Calculated properties

Q: What does PET-OMat-S (machine-learned potential) give for TiMoN₂ (space group R-3m)?
A: The VRH shear modulus G is 95.06 GPa, the E_VRH is 259.0 GPa, the C11 is 434.9 GPa, the C12 is 236.9 GPa, the C13 is 276.0 GPa and the C33 is 374.6 GPa.

Task: estimate the CHGNet 0.3.0 (machine-learned potential) result for TiMo2NbO8 (space group Immm) (remark: doubtful: it relaxed to a cell whose proportions differ from the given one's by over 8%).
Answer: VRH shear modulus G 35.87 GPa, E_VRH 99.77 GPa, Poisson's ratio from the Hill-averaged bulk and shear moduli 0.391, speed of sound (longitudinal, polycrystalline) 6.127 km/s, transverse wave speed cT in a polycrystalline solid 2.595 km/s and elastic Debye temperature θD 381.9 K

Task: estimate the PET-OMat-S (machine-learned potential) result for AsSbSeTe₂ (space group Cm) (remark: doubtful: it relaxed to a cell whose proportions differ from the given one's by over 8%).
Answer: VRH shear modulus G 18.43 GPa, E_VRH 43.25 GPa, Poisson's ratio from the Hill-averaged bulk and shear moduli 0.173, speed of sound (longitudinal, polycrystalline) 2.896 km/s, transverse wave speed cT in a polycrystalline solid 1.820 km/s and elastic Debye temperature θD 188.5 K

Q: What does PET-OMAD-S (machine-learned potential) give for In₂GaPAs₂ (space group P3m1)?
A: The VRH shear modulus G is 28.06 GPa, the E_VRH is 72.70 GPa, the C11 is 100.3 GPa, the C12 is 39.87 GPa, the C13 is 34.01 GPa and the C33 is 117.7 GPa.

Q: What does PET-OMat-S (machine-learned potential) give for RhCu (space group P-6m2)?
A: The VRH shear modulus G is 69.36 GPa, the E_VRH is 184.9 GPa, the C11 is 311.5 GPa, the C12 is 146.9 GPa, the C13 is 114.5 GPa and the C33 is 291.9 GPa.

Task: estimate the GGA-PBE result for wurtzite gallium mononitride (space group P6₃mc).
Answer: VRH shear modulus G 103.6 GPa, E_VRH 258.9 GPa, C11 323.5 GPa, C12 113.9 GPa and C13 80.30 GPa
Experimentally, GaN (P63mc) has a shear modulus of 121 GPa (wurtzite, single crystal, indentation), a Young's modulus of 308 GPa (single crystal), a C11 of 374 GPa (wurtzite), a C12 of 145 GPa (wurtzite, single crystal, bulk) and a C13 of 106 GPa (single crystal, 300 K).

Task: estimate the MACE-MPA-0 (machine-learned potential) result for In₂GaP₂As (space group P3m1).
Answer: VRH shear modulus G 27.15 GPa, E_VRH 71.21 GPa, C11 103.8 GPa, C12 44.59 GPa, C13 37.82 GPa and C33 118.2 GPa

Task: estimate the Stillinger-Weber (force field) result for Cd6SSe2Te3 (space group P3m1).
Answer: VRH shear modulus G 24.87 GPa, E_VRH 63.63 GPa, C11 82.11 GPa, C12 31.32 GPa, C13 29.13 GPa and C33 88.83 GPa

Q: What does SevenNet-0 (machine-learned potential) give for Nd₂PdO₄ (space group I4/mmm)?
A: The VRH shear modulus G is 40.83 GPa, the E_VRH is 111.1 GPa, the C11 is 258.5 GPa, the C12 is 168.8 GPa, the C13 is 65.41 GPa and the C33 is 159.8 GPa.

Task: estimate the optB88-vdW result for ordered W₀.₅Mo₀.₅S₂ (space group P-6m2).
Answer: VRH shear modulus G 37.90 GPa, E_VRH 93.48 GPa, C11 225.9 GPa, C12 56.96 GPa and C13 11.69 GPa

Task: estimate the PET-OMat-S (machine-learned potential) result for Cu₄GaVO₈ (space group I-4m2).
Answer: VRH shear modulus G 37.36 GPa, E_VRH 97.04 GPa, C11 265.0 GPa, C12 116.5 GPa, C13 58.58 GPa and C33 46.02 GPa

Q: What does r²SCAN give for HfZrO4 (space group I-4m2)?
A: The VRH shear modulus G is 45.58 GPa, the E_VRH is 126.7 GPa, the C11 is 354.2 GPa, the C12 is 107.7 GPa and the C13 is 145.1 GPa.